Relaxed structures from a DFT study of interstitial Mn in As2Se3 (P21/c)

They can include metastable forms and reference structures, such as a clean host or a free molecule. Learned potentials proposed many of the starting structures, and made any amorphous part.

A periodic cell (24 As, 1 Mn and 36 Se atoms, atomic moments summing to 4.6 μB), relaxed in HSE06:
61
Lattice="0 9.9959 0 0.1042 0 12.0943 12.9675 0 0.0064" pbc="T T T"
As 12.514 6.695 0.12
As 3.725 6.511 0.157
As 8.055 6.74 0.153
Se 4.364 8.714 1.112
Se 8.749 8.773 1.174
Se 0.241 8.831 1.366
Se 10.551 2.021 1.479
Se 6.206 2.126 1.471
Se 2.034 2.231 1.452
Se 2.225 5.818 1.845
Se 10.974 5.934 1.811
Se 6.473 6.013 1.851
As 10.315 8.025 2.831
As 1.817 8.05 2.946
As 5.932 8.122 2.867
As 0.47 2.98 3.213
As 9.176 3.02 3.204
As 4.852 3.086 3.225
Se 8.583 0.937 4.233
Se 12.913 0.851 4.181
Se 4.271 0.968 4.197
Se 8.933 7.026 4.54
Se 0.346 7.045 4.591
Se 4.605 7.066 4.584
Se 10.785 3.77 4.838
Se 2.009 3.78 4.863
Se 6.436 3.829 4.882
As 2.708 1.736 5.873
As 11.388 1.716 5.887
As 7.052 1.784 5.914
As 1.701 8.234 6.209
As 10.33 8.186 6.172
As 5.99 8.252 6.202
Se 10.941 6.142 7.209
Se 2.403 6.194 7.222
Se 6.593 6.2 7.252
Se 4.065 2.922 7.491
Se 12.772 2.904 7.505
Se 8.445 2.942 7.551
Se 0.14 9 7.887
Se 8.796 9.025 7.855
Se 4.465 9.118 7.908
As 8.2 6.946 8.89
As 12.526 6.883 8.867
As 3.943 6.99 8.873
As 2.593 1.919 9.137
As 11.447 1.847 9.223
As 7.065 1.943 9.262
Se 10.902 3.954 10.24
Se 2.185 4.15 10.239
Se 6.403 4.035 10.277
Se 2.377 7.743 10.632
Se 11.17 7.841 10.621
Se 6.826 7.948 10.613
Se 4.17 1.139 10.719
Se 8.632 1.194 10.918
Se 13.014 1.256 10.98
As 9.321 3.228 11.939
As 0.685 3.462 11.927
As 4.866 3.274 11.97
Mn 2.256 9.986 12.09

A periodic cell (24 As, 1 Mn and 36 Se atoms, charge -2, atomic moments summing to 3.5 μB), relaxed in DD-RSH-CAM with forces of up to 0.20 eV/Å left:
61
Lattice="0 9.9959 0 0.1042 0 12.0943 12.9675 0 0.0064" pbc="T T T"
As 8.311 6.763 0.158
As 4.068 6.312 0.281
Mn 1.606 7.399 0.552
Se 4.583 8.521 1.087
Se 8.915 8.818 1.178
Se 12.896 9.13 1.409
Se 1.926 2.038 1.521
Se 6.163 2.018 1.495
Se 10.511 2.099 1.489
Se 10.929 5.942 1.767
Se 2.617 5.544 1.909
Se 6.891 5.937 1.929
As 6.127 8.019 2.831
As 10.491 8.094 2.837
As 1.52 8.661 2.985
As 4.814 3.036 3.225
As 0.591 3.091 3.227
As 9.122 3.09 3.197
Se 4.247 0.951 4.235
Se 8.566 0.994 4.2
Se 12.842 1.066 4.296
Se 8.992 7.036 4.506
Se 4.699 7.06 4.533
Se 0.376 7.153 4.488
Se 2.134 3.817 4.908
Se 6.375 3.809 4.878
Se 10.628 3.925 4.858
As 2.731 1.762 5.929
As 7.029 1.769 5.887
As 11.314 1.914 5.92
As 10.347 8.177 6.139
As 6.05 8.183 6.198
As 1.634 8.284 6.168
Se 11.016 6.182 7.211
Se 2.322 6.297 7.244
Se 6.614 6.179 7.309
Se 8.371 2.908 7.549
Se 4.074 2.915 7.578
Se 12.699 2.983 7.576
Se 12.959 9.137 7.746
Se 4.529 9.11 7.815
Se 8.836 8.991 7.858
As 12.556 7.069 8.844
As 8.273 6.918 8.883
As 3.715 7.191 9.01
As 11.393 1.82 9.244
As 2.692 1.879 9.285
As 7.016 1.88 9.261
Se 10.698 3.906 10.161
Se 6.402 3.959 10.245
Se 2.155 3.995 10.269
Se 2.228 8.459 10.315
Se 6.95 7.883 10.648
Se 11.188 7.904 10.617
Se 8.557 1.142 10.937
Se 12.923 1.17 10.941
Se 4.221 1.099 10.956
As 4.891 3.157 11.942
As 9.236 3.201 11.909
As 0.658 3.219 11.986
As 12.357 6.241 11.957

A periodic cell (24 As, 1 Mn and 36 Se atoms, charge -3, atomic moments summing to 2.9 μB), relaxed in DD-RSH-CAM with forces of up to 0.12 eV/Å left:
61
Lattice="0 9.9959 0 0.1042 0 12.0943 12.9675 0 0.0064" pbc="T T T"
As 12.226 6.737 0.14
As 3.671 6.809 0.146
As 8.029 6.88 0.154
As 0.912 3.705 0.818
Se 12.939 8.776 1.177
Se 4.311 8.87 1.155
Se 8.697 8.906 1.198
Se 6.198 2.108 1.378
Se 2.064 1.803 1.554
Se 6.5 6.066 1.838
Se 10.958 1.409 1.88
Se 10.703 5.993 1.852
Se 2.222 6.057 1.909
As 5.86 8.135 2.833
As 1.435 8.121 2.917
As 10.223 8.098 2.875
As 0.536 2.739 3.138
As 9.502 2.762 3.149
As 4.882 3.06 3.146
Se 4.356 0.996 4.201
Se 8.628 0.867 4.333
Se 0.167 6.885 4.53
Se 4.535 7.107 4.556
Se 8.855 7.083 4.592
Se 2.079 3.801 4.721
Se 6.564 3.828 4.693
Se 0.283 0.504 4.843
Se 10.989 3.609 4.827
As 2.815 1.862 5.879
As 7.07 1.851 5.889
As 11.543 1.601 6.036
As 1.521 8.09 6.156
As 10.278 8.196 6.222
As 5.792 8.308 6.261
Se 6.567 6.258 7.216
Se 2.017 6.005 7.297
Se 10.81 6.127 7.26
Se 4.335 3.113 7.356
Se 8.45 2.994 7.517
Se 12.742 2.919 7.646
Se 12.961 8.9 7.818
Se 4.177 8.938 7.853
Se 8.776 9.062 7.911
As 3.611 6.659 8.906
As 12.386 6.855 8.928
As 8.103 6.992 8.886
As 2.82 2.357 9.104
As 11.711 1.431 9.209
As 7.038 2.073 9.239
Se 6.357 4.163 10.175
Se 2.395 4.407 10.157
Se 10.675 4.461 10.4
Se 2.366 7.868 10.607
Se 6.755 8.026 10.612
Se 11.075 8.014 10.622
Se 0.399 1.084 10.766
Se 4.276 1.32 10.756
Se 8.606 1.492 10.956
Mn 11.664 2.607 11.779
As 4.869 3.295 11.876
As 9.125 3.626 11.909

A periodic cell (24 As, 1 Mn and 36 Se atoms, charge -3, atomic moments summing to 4 μB), relaxed in DD-RSH-CAM with forces of up to 0.21 eV/Å left:
61
Lattice="0 9.9959 0 0.1042 0 12.0943 12.9675 0 0.0064" pbc="T T T"
Mn 11.589 2.82 0.135
As 3.594 6.729 0.2
As 8.067 6.769 0.17
As 12.44 6.782 0.189
As 1.072 3.78 0.872
Se 4.369 8.794 1.114
Se 0.03 8.932 1.094
Se 8.764 8.807 1.163
Se 6.208 2.016 1.362
Se 1.951 1.652 1.554
Se 10.931 5.944 1.878
Se 6.531 5.993 1.861
Se 10.784 1.354 2.019
Se 2.081 6.206 1.987
As 5.894 8.088 2.818
As 10.317 8.051 2.839
As 1.509 8.392 2.9
As 0.614 2.852 3.104
As 4.838 2.962 3.101
As 9.352 2.767 3.233
Se 4.374 0.914 4.21
Se 8.536 0.854 4.405
Se 0.231 7.09 4.512
Se 4.535 7.122 4.552
Se 8.952 7.093 4.587
Se 2.22 3.794 4.676
Se 6.445 3.806 4.697
Se 0.224 0.584 4.838
Se 10.863 3.674 4.839
As 2.814 1.825 5.856
As 6.945 1.836 5.913
As 11.527 1.697 6.028
As 10.354 8.227 6.225
As 1.518 8.272 6.189
As 5.839 8.295 6.252
Se 2.062 6.113 7.211
Se 6.622 6.231 7.177
Se 10.94 6.152 7.214
Se 4.282 3.085 7.382
Se 8.324 3.025 7.516
Se 12.794 3.082 7.55
Se 4.287 8.943 7.888
Se 8.814 9.023 7.916
Se 12.992 8.966 7.929
As 3.629 6.639 8.888
As 12.5 6.844 8.916
As 8.164 6.93 8.855
As 2.771 2.326 9.117
As 6.959 2.005 9.207
As 11.399 1.98 9.153
Se 2.381 4.397 10.128
Se 6.342 4.073 10.205
Se 10.738 4.165 10.182
Se 2.393 7.847 10.599
Se 11.097 7.818 10.638
Se 6.807 7.9 10.611
Se 12.886 1.162 10.703
Se 4.221 1.261 10.756
Se 8.607 1.321 10.85
As 9.132 3.393 11.796
As 4.85 3.211 11.903

A periodic cell (24 As, 1 Mn and 36 Se atoms, charge -2, atomic moments summing to 2.3 μB), relaxed in DD-RSH-CAM with forces of up to 0.27 eV/Å left:
61
Lattice="0 9.9959 0 0.1042 0 12.0943 12.9675 0 0.0064" pbc="T T T"
As 3.798 6.249 0.199
As 8.306 6.697 0.158
Mn 1.432 7.579 0.551
Se 4.407 8.425 1.023
Se 9.008 8.702 1.207
Se 1.983 1.965 1.523
Se 6.271 1.996 1.505
Se 10.546 2.089 1.479
Se 12.703 9.163 1.506
Se 11.018 5.786 1.71
Se 2.332 5.61 1.878
Se 6.826 5.867 1.851
As 10.63 7.841 2.746
As 6.071 7.967 2.672
As 1.456 8.672 3.019
As 4.905 3.026 3.211
As 0.696 3.08 3.237
As 9.171 3.098 3.193
Se 4.356 0.927 4.195
Se 8.645 1.004 4.208
Se 12.894 1.092 4.357
Se 4.826 6.997 4.478
Se 0.421 7.144 4.538
Se 10.719 3.974 4.79
Se 8.438 7.124 4.785
Se 2.251 3.801 4.914
Se 6.43 3.81 4.894
As 2.846 1.72 5.905
As 7.097 1.766 5.897
As 11.368 1.993 5.958
As 6.439 7.97 6.003
As 10.107 8.21 6.146
As 1.687 8.347 6.196
Se 10.93 6.232 7.173
Se 2.321 6.39 7.334
Se 8.441 2.928 7.537
Se 4.2 2.843 7.55
Se 12.773 3.075 7.594
Se 6.249 6.214 7.563
Se 12.884 9.225 7.623
Se 8.707 8.98 7.959
Se 4.264 9.411 7.955
As 12.515 7.15 8.751
As 8.136 6.863 8.917
As 3.591 7.484 9.117
As 2.975 1.544 9.203
As 7.083 1.891 9.249
As 11.457 1.943 9.267
Se 10.678 3.997 10.207
Se 2.385 3.841 10.255
Se 6.488 3.97 10.261
Se 1.871 8.555 10.366
Se 11.088 7.907 10.553
Se 6.93 7.841 10.733
Se 4.543 1.03 10.932
Se 8.626 1.12 10.927
Se 12.953 1.241 10.957
As 12.355 6.287 11.764
As 4.955 3.126 11.947
As 9.232 3.175 11.938
As 0.861 3.252 11.947

A periodic cell (24 As, 1 Mn and 36 Se atoms, atomic moments summing to 4.7 μB), relaxed in DD-RSH-CAM with forces of up to 0.36 eV/Å left:
61
Lattice="0 9.9959 0 0.1042 0 12.0943 12.9675 0 0.0064" pbc="T T T"
As 12.49 6.696 0.145
As 3.729 6.48 0.179
As 8.062 6.755 0.175
Se 4.362 8.701 1.111
Se 8.765 8.782 1.178
Se 2.019 2.204 1.448
Se 0.183 8.791 1.396
Se 6.202 2.134 1.475
Se 10.536 2.055 1.473
Se 2.219 5.821 1.848
Se 10.963 5.956 1.837
Se 6.502 6.04 1.876
As 10.306 8.041 2.842
As 1.797 8.047 2.949
As 5.921 8.149 2.851
As 0.494 2.983 3.204
As 9.185 3.049 3.205
As 4.865 3.099 3.224
Se 12.923 0.875 4.178
Se 4.269 0.994 4.186
Se 8.584 0.976 4.223
Se 8.949 7.046 4.557
Se 0.361 7.053 4.607
Se 4.624 7.092 4.582
Se 10.793 3.773 4.834
Se 2.018 3.779 4.85
Se 6.431 3.838 4.882
As 2.72 1.75 5.86
As 11.396 1.732 5.876
As 7.054 1.8 5.901
As 1.709 8.228 6.225
As 10.329 8.189 6.196
As 5.996 8.261 6.206
Se 10.952 6.15 7.214
Se 2.415 6.185 7.207
Se 6.605 6.216 7.248
Se 4.062 2.917 7.488
Se 8.421 2.943 7.548
Se 12.762 2.904 7.503
Se 0.161 8.981 7.906
Se 8.809 9.017 7.878
Se 4.472 9.096 7.915
As 3.953 6.966 8.845
As 8.199 6.943 8.89
As 12.527 6.874 8.866
As 2.616 1.912 9.132
As 11.438 1.868 9.215
As 7.069 1.936 9.264
Se 10.867 3.962 10.22
Se 6.383 4.003 10.283
Se 2.222 4.13 10.253
Se 2.384 7.627 10.612
Se 11.195 7.841 10.624
Se 6.844 7.936 10.62
Se 4.164 1.112 10.706
Se 8.627 1.203 10.917
Se 12.969 1.304 10.984
As 9.312 3.236 11.923
As 0.729 3.477 11.937
As 4.857 3.254 11.976
Mn 2.153 9.893 11.99

A periodic cell (24 As and 36 Se atoms), relaxed in DD-RSH-CAM with forces of up to 0.12 eV/Å left:
60
Lattice="0 9.9959 0 0.1042 0 12.0943 12.9675 0 0.0064" pbc="T T T"
As 3.765 6.76 0.176
As 8.086 6.754 0.178
As 12.405 6.757 0.17
Se 0.082 8.787 1.194
Se 4.413 8.795 1.198
Se 8.728 8.793 1.196
Se 6.263 2.044 1.48
Se 10.587 2.043 1.481
Se 1.953 2.051 1.485
Se 2.241 5.968 1.871
Se 6.569 5.962 1.878
Se 10.891 5.969 1.873
As 1.643 8.057 2.854
As 5.967 8.051 2.86
As 10.283 8.053 2.858
As 9.235 3.047 3.207
As 0.582 3.05 3.204
As 4.912 3.058 3.205
Se 4.307 0.98 4.207
Se 8.633 0.96 4.2
Se 12.954 0.964 4.215
Se 0.288 7.072 4.591
Se 4.611 7.06 4.594
Se 8.936 7.058 4.594
Se 2.134 3.809 4.862
Se 6.469 3.808 4.859
Se 10.789 3.802 4.862
As 2.795 1.786 5.904
As 7.124 1.78 5.891
As 11.428 1.777 5.901
As 1.657 8.24 6.215
As 5.987 8.223 6.217
As 10.304 8.227 6.218
Se 2.313 6.208 7.236
Se 6.637 6.192 7.246
Se 10.964 6.198 7.244
Se 8.489 2.936 7.524
Se 12.801 2.944 7.519
Se 4.161 2.958 7.528
Se 0.145 9.033 7.915
Se 4.48 9.025 7.918
Se 8.788 9.011 7.918
As 3.867 6.942 8.9
As 8.188 6.927 8.912
As 12.515 6.942 8.905
As 2.812 1.948 9.257
As 7.135 1.935 9.252
As 11.462 1.936 9.257
Se 10.851 4.016 10.247
Se 2.219 4.031 10.259
Se 6.542 4.017 10.254
Se 2.516 7.934 10.636
Se 6.831 7.924 10.641
Se 11.151 7.931 10.636
Se 4.373 1.19 10.908
Se 8.688 1.185 10.909
Se 13.019 1.192 10.915
As 0.695 3.22 11.936
As 5.015 3.219 11.942
As 9.335 3.213 11.941

A periodic cell (24 As, 1 Mn and 36 Se atoms, charge -3, atomic moments summing to 3.9 μB), relaxed in HSE06:
61
Lattice="0 9.9959 0 0.1042 0 12.0943 12.9675 0 0.0064" pbc="T T T"
As 8.06 6.754 0.145
Mn 11.695 2.844 0.175
As 3.593 6.734 0.183
As 12.445 6.768 0.184
As 1.077 3.769 0.874
Se 4.364 8.813 1.1
Se 8.753 8.804 1.148
Se 12.975 8.928 1.102
Se 6.198 2.008 1.357
Se 1.961 1.635 1.573
Se 6.515 5.97 1.843
Se 10.913 5.924 1.871
Se 10.839 1.38 1.972
Se 2.081 6.211 1.99
As 10.31 8.044 2.837
As 5.891 8.079 2.808
As 1.498 8.4 2.907
As 0.58 2.844 3.114
As 4.804 2.949 3.092
As 9.34 2.751 3.201
Se 4.349 0.892 4.22
Se 8.529 0.83 4.387
Se 0.212 7.079 4.514
Se 4.507 7.114 4.54
Se 8.93 7.072 4.581
Se 2.192 3.801 4.685
Se 6.438 3.798 4.682
Se 0.194 0.571 4.837
Se 10.838 3.666 4.835
As 2.785 1.817 5.87
As 6.93 1.825 5.917
As 11.496 1.689 6.052
As 10.355 8.223 6.207
As 1.52 8.287 6.182
As 5.842 8.298 6.226
Se 2.063 6.117 7.197
Se 10.94 6.135 7.199
Se 6.602 6.218 7.16
Se 4.282 3.086 7.382
Se 8.336 3.031 7.51
Se 12.809 3.081 7.548
Se 4.284 8.959 7.875
Se 8.809 9.03 7.907
Se 12.975 8.979 7.926
As 8.159 6.924 8.844
As 3.637 6.651 8.887
As 12.508 6.837 8.908
As 2.747 2.327 9.116
As 6.976 2.031 9.237
As 11.42 2.001 9.193
Se 2.374 4.413 10.135
Se 6.343 4.11 10.224
Se 10.87 4.178 10.252
Se 11.087 7.819 10.631
Se 2.374 7.871 10.587
Se 6.787 7.912 10.593
Se 12.916 1.174 10.758
Se 4.21 1.263 10.754
Se 8.658 1.338 10.864
As 4.826 3.228 11.907
As 9.271 3.384 11.865

A periodic cell (24 As, 1 Mn and 36 Se atoms, charge -2, atomic moments summing to 3.2 μB), relaxed in HSE06:
61
Lattice="0 9.9959 0 0.1042 0 12.0943 12.9675 0 0.0064" pbc="T T T"
As 8.312 6.75 0.163
As 3.88 6.401 0.273
Mn 1.553 7.472 0.532
Se 4.575 8.562 1.129
Se 8.937 8.816 1.175
Se 12.898 9.145 1.35
Se 1.951 2.034 1.519
Se 6.177 2.012 1.5
Se 10.527 2.085 1.496
Se 10.985 5.924 1.774
Se 2.409 5.607 1.882
Se 6.87 5.905 1.918
As 6.152 8.009 2.831
As 10.524 8.076 2.834
As 1.568 8.629 2.884
As 4.809 3.041 3.222
As 0.58 3.071 3.224
As 9.113 3.08 3.2
Se 4.244 0.948 4.236
Se 8.562 0.97 4.206
Se 12.845 1.025 4.287
Se 0.401 7.135 4.442
Se 9.007 7.026 4.505
Se 4.694 7.057 4.539
Se 2.124 3.812 4.918
Se 6.372 3.813 4.892
Se 10.639 3.907 4.865
As 2.717 1.746 5.945
As 7.023 1.76 5.903
As 11.312 1.878 5.927
As 10.38 8.18 6.134
As 1.67 8.283 6.124
As 6.052 8.188 6.21
Se 11.04 6.168 7.204
Se 2.344 6.294 7.241
Se 6.622 6.176 7.321
Se 4.085 2.917 7.582
Se 8.383 2.916 7.559
Se 12.722 2.973 7.569
Se 12.996 9.139 7.72
Se 4.519 9.117 7.846
Se 8.859 9.004 7.858
As 12.599 7.06 8.837
As 8.299 6.921 8.893
As 3.698 7.194 9.052
As 11.384 1.821 9.236
As 2.686 1.877 9.29
As 7.008 1.888 9.271
Se 10.707 3.919 10.168
Se 2.143 4.011 10.266
Se 6.405 3.983 10.259
Se 2.154 8.465 10.348
Se 11.201 7.889 10.607
Se 6.951 7.886 10.654
Se 8.56 1.133 10.948
Se 12.919 1.152 10.933
Se 4.225 1.102 10.974
As 9.234 3.205 11.923
As 0.644 3.217 11.991
As 4.883 3.176 11.963
As 12.443 6.255 11.955

A periodic cell (24 As, 1 Mn and 36 Se atoms, charge -1, atomic moments summing to 2.6 μB), relaxed in HSE06:
61
Lattice="0 9.9959 0 0.1042 0 12.0943 12.9675 0 0.0064" pbc="T T T"
As 8.228 6.745 0.154
As 3.924 6.341 0.259
Mn 1.669 7.463 0.529
Se 4.534 8.536 1.093
Se 8.88 8.797 1.165
Se 12.956 9.079 1.277
Se 1.941 2.02 1.515
Se 6.206 1.979 1.501
Se 10.532 2.077 1.495
Se 10.977 5.911 1.817
Se 2.471 5.62 1.927
Se 6.831 5.912 1.942
As 6.084 8.012 2.845
As 10.445 8.042 2.83
As 1.558 8.569 2.92
As 4.83 3.017 3.214
As 0.584 3.068 3.226
As 9.12 3.067 3.203
Se 4.253 0.922 4.223
Se 8.571 0.96 4.207
Se 12.856 1.016 4.279
Se 8.979 7.04 4.52
Se 0.355 7.119 4.459
Se 4.645 7.056 4.555
Se 2.136 3.807 4.908
Se 6.384 3.803 4.881
Se 10.656 3.889 4.861
As 2.742 1.744 5.932
As 7.036 1.754 5.904
As 11.328 1.868 5.934
As 1.653 8.277 6.13
As 6.008 8.202 6.214
As 10.363 8.206 6.156
Se 11.031 6.186 7.207
Se 2.297 6.276 7.237
Se 6.607 6.176 7.291
Se 8.399 2.93 7.543
Se 12.743 3.009 7.549
Se 4.114 2.922 7.562
Se 12.99 9.154 7.73
Se 8.838 9.015 7.873
Se 4.475 9.102 7.858
As 12.597 7.069 8.831
As 8.261 6.917 8.879
As 3.679 7.153 9.035
As 2.724 1.887 9.271
As 7.041 1.893 9.263
As 11.397 1.933 9.25
Se 10.731 4.015 10.23
Se 2.198 4.01 10.273
Se 6.432 3.979 10.26
Se 2.134 8.413 10.354
Se 6.896 7.879 10.635
Se 11.181 7.933 10.603
Se 4.261 1.097 10.949
Se 8.612 1.146 10.93
Se 12.939 1.206 10.93
As 9.233 3.209 11.945
As 0.687 3.235 11.993
As 4.923 3.151 11.965
As 12.418 6.39 11.993

A periodic cell (24 As, 1 Mn and 36 Se atoms, atomic moments summing to 4.6 μB), relaxed in HSE06:
61
Lattice="0 9.9959 0 0.1042 0 12.0943 12.9675 0 0.0064" pbc="T T T"
As 12.513 6.697 0.129
As 3.726 6.486 0.159
As 8.061 6.745 0.157
Se 4.343 8.72 1.113
Se 8.762 8.781 1.168
Se 0.233 8.808 1.335
Se 10.541 2.043 1.474
Se 6.202 2.119 1.474
Se 2.035 2.173 1.466
Se 2.217 5.809 1.841
Se 10.972 5.947 1.823
Se 6.485 6.025 1.856
As 10.313 8.034 2.839
As 5.919 8.142 2.848
As 1.82 8.049 2.941
As 0.474 2.972 3.21
As 9.168 3.034 3.205
As 4.85 3.08 3.223
Se 8.576 0.949 4.23
Se 12.915 0.851 4.191
Se 4.266 0.961 4.195
Se 0.355 7.047 4.595
Se 8.938 7.035 4.554
Se 4.609 7.075 4.579
Se 10.789 3.773 4.833
Se 2.008 3.775 4.86
Se 6.422 3.838 4.885
As 2.71 1.732 5.873
As 11.38 1.721 5.89
As 7.042 1.792 5.911
As 1.72 8.232 6.212
As 10.332 8.192 6.188
As 5.991 8.26 6.199
Se 10.952 6.145 7.215
Se 2.414 6.176 7.208
Se 6.598 6.203 7.25
Se 4.071 2.913 7.492
Se 12.768 2.912 7.504
Se 8.424 2.948 7.555
Se 0.161 9.002 7.893
Se 8.805 9.038 7.871
Se 4.471 9.115 7.914
As 12.541 6.885 8.866
As 3.953 6.976 8.855
As 8.202 6.952 8.889
As 2.607 1.893 9.132
As 11.441 1.873 9.23
As 7.045 1.943 9.264
Se 10.87 3.974 10.238
Se 6.377 4.03 10.286
Se 2.243 4.134 10.258
Se 2.381 7.72 10.622
Se 6.823 7.945 10.616
Se 11.19 7.857 10.625
Se 4.167 1.101 10.715
Se 8.614 1.203 10.921
Se 13.012 1.28 10.993
As 9.296 3.239 11.937
As 0.745 3.464 11.948
As 4.845 3.268 11.983
Mn 2.225 9.966 12.01

A periodic cell (24 As, 1 Mn and 36 Se atoms, charge +1, atomic moments summing to 4.1 μB), relaxed in HSE06 with forces of up to 0.17 eV/Å left:
61
Lattice="0 9.9959 0 0.1042 0 12.0943 12.9675 0 0.0064" pbc="T T T"
As 3.808 6.561 0.189
As 8.059 6.749 0.166
As 12.46 6.73 0.151
Se 4.388 8.742 1.114
Se 8.728 8.793 1.178
Se 0.205 8.775 1.297
Se 1.995 2.162 1.443
Se 6.212 2.083 1.463
Se 10.543 2.051 1.468
Se 2.301 5.84 1.901
Se 6.492 6.015 1.873
Se 10.94 5.975 1.859
As 1.8 7.977 2.945
As 5.952 8.124 2.881
As 10.275 8.061 2.859
As 0.446 2.984 3.208
As 9.175 3.049 3.197
As 4.855 3.065 3.204
Se 12.9 0.86 4.179
Se 4.249 0.952 4.171
Se 8.59 0.957 4.207
Se 0.348 7.035 4.62
Se 8.914 7.049 4.575
Se 4.608 7.073 4.594
Se 2.004 3.769 4.848
Se 10.797 3.779 4.831
Se 6.414 3.813 4.877
As 2.7 1.724 5.854
As 11.378 1.721 5.875
As 7.063 1.772 5.901
As 1.728 8.234 6.232
As 10.307 8.214 6.205
As 5.985 8.265 6.217
Se 2.422 6.182 7.222
Se 6.594 6.2 7.248
Se 10.963 6.17 7.223
Se 4.079 2.913 7.466
Se 8.445 2.941 7.535
Se 12.76 2.922 7.491
Se 0.178 9.019 7.912
Se 8.786 9.034 7.9
Se 4.473 9.102 7.933
As 8.191 6.938 8.899
As 12.541 6.906 8.878
As 3.989 6.954 8.862
As 2.627 1.937 9.125
As 7.074 1.923 9.243
As 11.404 1.906 9.205
Se 10.864 3.996 10.235
Se 2.174 4.096 10.199
Se 6.415 4.019 10.255
Se 2.42 7.715 10.646
Se 6.815 7.937 10.624
Se 11.184 7.901 10.631
Se 4.191 1.126 10.74
Se 8.638 1.192 10.908
Se 12.966 1.246 10.989
As 9.29 3.233 11.93
As 0.678 3.371 11.907
As 4.905 3.254 11.96
Mn 2.238 9.964 11.993

A periodic cell (24 As, 1 Mn and 36 Se atoms, charge +2, atomic moments summing to 4.6 μB), relaxed in HSE06 with forces of up to 0.11 eV/Å left:
61
Lattice="0 9.9959 0 0.1042 0 12.0943 12.9675 0 0.0064" pbc="T T T"
Mn 2.222 9.985 0.062
As 3.812 6.637 0.195
As 8.089 6.761 0.173
As 12.445 6.778 0.161
Se 4.452 8.748 1.107
Se 8.705 8.812 1.197
Se 0.182 8.796 1.309
Se 6.206 2.032 1.463
Se 10.565 2.047 1.473
Se 1.968 2.213 1.457
Se 2.306 5.891 1.921
Se 6.526 5.979 1.875
Se 10.946 6.014 1.88
As 6.009 8.064 2.916
As 10.258 8.093 2.879
As 1.772 7.969 2.977
As 0.41 3.016 3.246
As 4.852 3.058 3.207
As 9.204 3.06 3.197
Se 12.907 0.874 4.194
Se 4.236 0.953 4.169
Se 8.609 0.963 4.188
Se 4.628 7.06 4.616
Se 8.911 7.059 4.593
Se 0.332 7.04 4.65
Se 10.817 3.788 4.842
Se 2 3.791 4.859
Se 6.418 3.802 4.866
As 2.698 1.742 5.853
As 11.386 1.721 5.886
As 7.09 1.764 5.889
As 10.303 8.238 6.218
As 6.01 8.274 6.228
As 1.732 8.247 6.252
Se 2.422 6.193 7.242
Se 10.974 6.194 7.234
Se 6.58 6.203 7.263
Se 8.48 2.943 7.512
Se 12.775 2.924 7.496
Se 4.089 2.952 7.454
Se 0.192 9.037 7.931
Se 8.784 9.03 7.923
Se 4.487 9.11 7.922
As 8.193 6.929 8.909
As 12.537 6.933 8.897
As 4.014 6.967 8.856
As 2.653 2.018 9.134
As 7.132 1.913 9.226
As 11.408 1.914 9.208
Se 6.447 3.99 10.229
Se 10.876 4.001 10.239
Se 2.122 4.092 10.193
Se 6.824 7.93 10.636
Se 11.182 7.952 10.643
Se 2.466 7.794 10.655
Se 4.264 1.19 10.784
Se 8.683 1.187 10.907
Se 12.968 1.219 10.974
As 4.946 3.209 11.942
As 9.311 3.232 11.938
As 0.603 3.326 11.906

A periodic cell (24 As, 1 Mn and 36 Se atoms, charge -3, atomic moments summing to 2.9 μB), relaxed in DD-RSH-CAM with forces of up to 0.18 eV/Å left:
61
Lattice="0 9.9959 0 0.1042 0 12.0943 12.9675 0 0.0064" pbc="T T T"
As 3.667 6.795 0.15
As 12.229 6.754 0.144
As 8.033 6.883 0.156
As 0.968 3.73 0.848
Se 12.943 8.789 1.179
Se 4.314 8.854 1.156
Se 8.695 8.909 1.202
Se 6.204 2.089 1.38
Se 2.069 1.785 1.559
Se 10.954 1.477 1.821
Se 6.51 6.053 1.838
Se 10.706 5.997 1.852
Se 2.213 6.058 1.917
As 5.864 8.121 2.832
As 1.431 8.134 2.926
As 10.225 8.102 2.874
As 0.541 2.732 3.141
As 9.509 2.779 3.148
As 4.884 3.034 3.149
Se 4.363 0.967 4.2
Se 8.643 0.871 4.316
Se 0.169 6.881 4.533
Se 4.538 7.091 4.553
Se 8.863 7.079 4.589
Se 2.084 3.775 4.729
Se 6.561 3.805 4.701
Se 0.275 0.491 4.832
Se 10.996 3.604 4.837
As 2.823 1.833 5.879
As 7.079 1.826 5.887
As 11.54 1.588 6.034
As 1.52 8.09 6.16
As 10.284 8.196 6.217
As 5.797 8.293 6.255
Se 6.573 6.246 7.216
Se 2.012 6.001 7.296
Se 10.821 6.132 7.261
Se 4.329 3.085 7.36
Se 8.455 2.973 7.516
Se 12.747 2.896 7.642
Se 4.183 8.924 7.847
Se 12.967 8.909 7.83
Se 8.775 9.056 7.903
As 3.612 6.646 8.903
As 12.391 6.864 8.935
As 8.111 6.985 8.883
As 2.815 2.341 9.113
As 11.688 1.457 9.231
As 7.04 2.046 9.238
Se 6.346 4.139 10.163
Se 2.403 4.399 10.156
Se 10.569 4.517 10.344
Se 2.369 7.857 10.606
Se 6.757 8.017 10.607
Se 11.091 8.041 10.624
Se 0.359 1.17 10.816
Se 4.273 1.297 10.76
Se 8.608 1.493 10.96
Mn 11.67 2.793 11.774
As 4.871 3.273 11.877
As 9.08 3.643 11.897
